DFT results

tetragonal Ba2TiSnO6 (No. 123), -1% biaxial strain in the (110) plane | DFT-PBEsol | volume: 13.1 Å3/atom
MgHfBi2 (R-3m) | DFT (LDA) | volume: 25.9 Å3/atom
rock salt NaCl | revPBE | volume: 24.4 Å3/atom; vs expt.: volume = 22.43 Å³/atom (298 K, diffraction)
Nd2CoO4 (I4/mmm) | SevenNet-0 (machine-learned potential) | volume: 13.4 Å3/atom